crystal	space group	case	theory	remark	result	lab value
PbCd3Se4	I-42m	-	SevenNet-0+D3(BJ) (machine-learned potential)	-	mean atomic volume 31.0 A^3/atom	-
hcp Fe	-	-1.5% isotropic strain within the (11-20) plane	PBEsol	-	mean atomic volume 9.6 A^3/atom	unstrained Fe (Im-3m): volume = 11.64 Å³/atom (10 K, diffraction)
Hg4Zn3Se2Te5	R3m	+2.4% isotropic strain within the (11-20) plane	LDA	-	mean atomic volume 30.2 A^3/atom	-
NaBiS2	R-3m	-	HSE06	-	calculated energy gap 2.12 eV	NaBiS2 (alloy, Fm-3m): band gap = 1.4 eV (nanostructure, optical absorption)
PbCdSnTe3	Imm2	-	HSEsol	-	electronic DOS in a window of about ±0.2 eV centered on the Fermi energy 0.074 states/eV per atom	-
Ti4CN2	I4/mmm	-	optB86b-vdW	doubtful: it includes the strain energy of another functional's geometry	formation enthalpy -1.45 eV atom⁻¹	-
CaSiGeO5	C2/c	-	TM	doubtful: it includes the strain energy of another functional's geometry	formation enthalpy -2.64 eV atom⁻¹	-
anti-ThCr2Si2-type Gd2BiO2	-	-1% isotropic strain within the (001) plane	r2SCAN	-	electronic DOS in a window of about ±0.2 eV centered on the Fermi energy 0.124 states/eV per atom; spin polarization near EF -3.30 %; maximum spin magnetic moment on a single atom 6.910 μB; total energy per atom referenced to zero strain 2.377 meV atom⁻¹; mean in-plane stress (negative in compression) -1.862 GPa	-
Ag2InGaGeO6	C2	-	HSE06	-	calculated energy gap 2.18 eV	-
ZrOHI	R-3m	at a pressure of 4 GPa	r2SCAN+D3(BJ)	-	lowest zone-centre optic mode frequency (negative when imaginary) 63.66 cm^-1	-
CdIr3	Imm2	-	mBEEF	-	mean atomic volume 14.7 A^3/atom	-
SrZnCl4	I41/a	-	PBEsol	-	formation enthalpy -1.88 eV atom⁻¹	-
B3P2Sb	Imm2	+2.4% uniaxial strain along [100]	PET-OMat-S (machine-learned potential)	-	total energy per atom referenced to zero strain 6.323 meV atom⁻¹; uniaxial stress (+ tensile, − compressive) 6.091 GPa	-
NaTlIn2Cl4	P2/m	-	SevenNet-0 (machine-learned potential)	-	K0 22 GPa	-
La2RuAg	P21/m	-	vdW-DF-C09	-	formation enthalpy -0.24 eV atom⁻¹	-
Be3ZnSe4	P-43m	at a pressure of 10 GPa	LAK	-	mean atomic volume 17.1 A^3/atom	-